HSE06 hybrid DFT run on SiO2 [Immm] finished: calculated energy gap = 7.24 eV; vs measured: SiO2 (amorphous, fused silica): band gap = 8.9 eV
HSE06 hybrid DFT run on La3YO6 [R-3] finished: calculated energy gap = 5.39 eV
HSE06 hybrid DFT run on Li11Nb12O36 [P1] finished: calculated energy gap = 2.37 eV
r2SCAN+rVV10 run on HgSO4 [Pmn21] finished: calculated energy gap = 2.01 eV; vs measured: band gap = 4.13 eV (298 K, UV-Vis-NIR transmittance)
DD-RSH-CAM with spin-orbit coupling run on AlBe2MgAgTe5 [P1] finished: calculated energy gap = 2.75 eV
r2SCAN+rVV10 run on Cu3CrS3 [R-3] finished: calculated energy gap = 0.51 eV
HSE06 hybrid DFT run on Cu2S [P63/mcm] finished: calculated energy gap = 0.00 eV; vs measured: Cu2S (phase not stated): band gap = 1.2 eV (0 K)
G0W0 with spin-orbit coupling run on B3 BeSe finished: calculated energy gap = 4.12 eV; vs measured: band gap = 4.3 eV (adamantine, 300 K)
HSE06 hybrid DFT run on YbCaSi [F-43m] finished: calculated energy gap = 0.63 eV
HSE06 hybrid DFT run on CdTe [P6422] finished: calculated energy gap = 0.92 eV; vs measured: CdTe (F-43m): band gap = 1.5 eV (bulk)
r2SCAN meta-GGA run on Ga12ZnO19 [R-3] finished: calculated energy gap = 2.71 eV
HSE06 hybrid DFT run on Be3As2 [P42/nmc] finished: calculated energy gap = 1.20 eV